Calculated properties

r2SCAN+D3 gives LaHBr2 (P63/mmc) a calculated band gap of 4.2 eV.

DFT (PBE) gives HfLu₃N₄ (Pm3̄m) a formation energy per atom of -1.8 eV/atom.

r2SCAN meta-GGA predicts that beta-PtO₂ (Pnnm) has a shear modulus of elasticity of 99 GPa and a Young's modulus of 261 GPa.

r2SCAN+rVV10 gives the (103) surface of CsPd2P2 (I4/mmm) a WF of 3.9 eV.

r2SCAN meta-GGA gives CaCu5 (P6/mmm) a mean atomic volume of 15 Å^3/atom.

HSE06 hybrid DFT gives AlGa₆ScO₁₂ (R3) a calculated band gap of 5.1 eV.

r2SCAN meta-GGA predicts that the (102) surface of TiPdPt2 (P4/nmm) has a WF of 4.5 eV.

GW (G0W0@r2SCAN) predicts that Ac₈As₈O₂₅ (Pm) has a calculated band gap of 4.5 eV.

r2SCAN+rVV10 predicts that the (101) surface of Pd4PbGeAs2 (Imm2) (another cut) has a surface formation energy of 1.0 J/m^2.

r2SCAN+rVV10 gives BaLa2O2F4 (I4/mmm) a formation energy per atom of -4.2 eV/atom.

PBEsol predicts that Si: the Si(001) surface with 1 Al and 3 N added, structure 068ffe has an E − E_initial of -3.41 eV.

r2SCAN meta-GGA gives RbBr₂F (P6̄m2) a calculated band gap of 2.3 eV.

DFT (PBEsol) predicts that PdLaSi (I4₁md) has a ρ_calc of 6.98 g/cm³ and a Fermi-level density of states of 0.61 per eV per atom.

HSE06 hybrid DFT gives ZnK₃H₅ (I4/mcm) a calculated band gap of 4.8 eV.

r2SCAN+rVV10 predicts that half-Heusler BiPtLu (F4̄3m) has a calculated band gap of 0.0 eV.

Measurements on HgV2O6 (Pbca) find a volume of 11.69 Å³/atom (293 K, diffraction). r2SCAN+rVV10 predicts that HgV2O6 (C2/m) has a mean atomic volume of 12 Å^3/atom.